Formula & Symmetry & System & Functional & Remark & Result & experimental value \\
\hline
AuNaS & Cmcm & - & PBEsol & - & B$_{0}$ 22 GPa & - \\
monoclinic SiBr$_{4}$ & C2/c & at 8 GPa & HSE06+D3 & - & theoretical energy band gap 5.1 eV & - \\
trigonal Mn-Co-Pt compound Mn$_{3}$Co$_{4}$Pt$_{3}$ & P3m1 & - & PBEsol & doubtful: the run may have ended in a false, metastable or unconverged electronic or spin state & heat of formation 0.0 eV/atom & - \\
tetragonal USbBi & P4/nmm & +1.2% biaxial strain in the (001) plane & LDA & - & DOS within ~0.4 eV of E$_{F}$ 2.373 states/eV per atom; maximum site-projected spin moment 1.962 μB & - \\
Au3AgIn3Sb2 & I-4m2 & -3% biaxial strain in the (110) plane & PBEsol & - & DOS within ~0.2 eV of E$_{F}$ 0.286 states/eV per atom; mean in-plane normal stress in the tension-positive convention -2.111 GPa & - \\
tetragonal Fe$_{4}$IrCoSi$_{2}$ (iron iridium cobalt silicide) & P-4m2 & - & PBEsol & - & heat of formation -0.4 eV/atom & - \\
B2 NiTi & Pm-3m & at 16 GPa & HSE06 & - & volume 12 Å^3/atom & NiTi (P21/m) at ambient pressure: volume = 13.68 Å³/atom (diffraction) \\
tetragonal PbInCo$_{2}$Ir$_{2}$Hf$_{2}$ & P-4m2 & - & WC & - & net magnetization 0.4 Bohr magnetons per atom & - \\
trigonal Y$_{2}$S$_{2}$Te & P-3m1 & - & PET-OMat-S (machine-learned potential) & without LO-TO splitting & top zone-centre optical mode 278 cm^-1 & - \\
Fe5SbAs3 & Imm2 & +4.5% shear strain between [001] and [100] & HSE06 & - & net magnetization 1.4 Bohr magnetons per atom & - \\
C2I4O2Pt2 & C2/c & - & r2SCANh & - & theoretical energy band gap 2.4 eV & - \\
half-Heusler SnNiHf & - & - & WC & - & volume 18 Å^3/atom & volume = 18.76 Å³/atom (diffraction) \\